{"formula": "wurtzite CdS", "sg": "P63mc", "measured": "band gap = 2.4 eV (295 K)", "xc": "HSE", "computed band gap [eV]": 2.30}
{"formula": "Li2AgSbBr6", "sg": "Fm-3m", "xc": "HSE06@PBE", "computed band gap [eV]": 1.51}
{"formula": "WTe2", "case": "sheet", "xc": "GGA-PBEsol", "computed band gap [eV]": 1.22}
{"formula": "cubic SrRuO3", "sg": "Pm-3m", "measured": "SrRuO3 (phase not stated): band gap = 0 eV (metallic, no gap)", "xc": "HSEsol", "computed band gap [eV]": 0.00}
{"formula": "wurtzite ZnS", "sg": "P6_3mc", "measured": "band gap = 3.91 eV (2H, 2 K, gap at Gamma)", "xc": "HSE06@PBE", "computed band gap [eV]": 3.49}
{"formula": "Ga2TiO5", "sg": "C2/c", "case": "+1.6% uniaxial strain along [010]", "xc": "PBE0", "computed band gap [eV]": 4.65}
{"formula": "ordered Si0.5Ge0.25Sn0.25", "sg": "Cm", "xc": "r²SCAN", "computed band gap [eV]": 0.00}
{"formula": "NbC", "sg": "P6_3/mmc", "measured": "NbC (Fm-3m): band gap = 0 eV (a metal, no gap)", "xc": "vdW-DF2", "computed band gap [eV]": 0.00}
{"formula": "GeSnO4", "sg": "Cmmm", "xc": "GW (G0W0@PBE)", "computed band gap [eV]": 2.50}
{"formula": "half-Heusler MnPdSb", "sg": "F-43m", "case": "spins ferromagnetic", "xc": "DFT-LDA", "computed band gap [eV]": 0.00}
{"formula": "Janus SnSSe", "case": "(0001) in-plane biaxial strain of +0.8%", "measured": "SnSSe (alloy, P-3m1): band gap = 1.59 eV (nanostructure, diffuse reflectance)", "xc": "PBE+D3", "computed band gap [eV]": 0.52}
{"formula": "ordered Hf0.5Zr0.5O2", "sg": "P-4m2", "xc": "GW (G0W0@PBE)", "computed band gap [eV]": 5.84}
{"formula": "TiSiO4", "sg": "Cmmm", "xc": "r²SCAN", "computed band gap [eV]": 1.51}
{"formula": "2H-MoTe2", "sg": "P6_3/mmc", "measured": "band gap = 1.0 eV (2H)", "xc": "r2SCAN+rVV10", "computed band gap [eV]": 0.87}
{"formula": "SiO2", "sg": "P6222", "case": "+2% biaxial strain in the (11-20) plane", "measured": "unstrained SiO2 (α-quartz, P3121): band gap = 8.9 eV", "xc": "GGA-PBEsol", "computed band gap [eV]": 5.47}
{"formula": "ordered HfTa0.5Nb0.5C2", "sg": "P4/mmm", "xc": "MS2", "computed band gap [eV]": 0.00}
{"formula": "BaSb2O6", "sg": "P-31m", "xc": "DFT-LDA", "computed band gap [eV]": 2.95}
{"formula": "KLaHf2O6", "sg": "Amm2", "case": "under 8 GPa pressure", "xc": "PBE0@PBE", "computed band gap [eV]": 6.04}
{"formula": "Fe3NiC", "sg": "Pm-3m", "xc": "DFT-LDA", "computed band gap [eV]": 0.00}
{"formula": "Ti3Co2Al2", "sg": "C2/m", "case": "(001) in-plane biaxial strain of -0.75%", "xc": "GGA-PBE", "computed band gap [eV]": 0.00}
{"formula": "NbSb2O6", "sg": "Pbca", "xc": "GGA-PBEsol", "computed band gap [eV]": 0.00}
{"formula": "cubic PbTiO3", "sg": "Pm-3m", "case": "under 12 GPa pressure", "xc": "HSE", "computed band gap [eV]": 2.59}
{"formula": "ordered PbS0.5Se0.5", "case": "2D sheet", "xc": "HSE03", "computed band gap [eV]": 1.83}
{"formula": "Li3LaBi2", "sg": "P-3m1", "case": "(0001) plane strained biaxially by +2%, remaining dimensions unchanged", "xc": "r2SCAN0", "computed band gap [eV]": 1.11}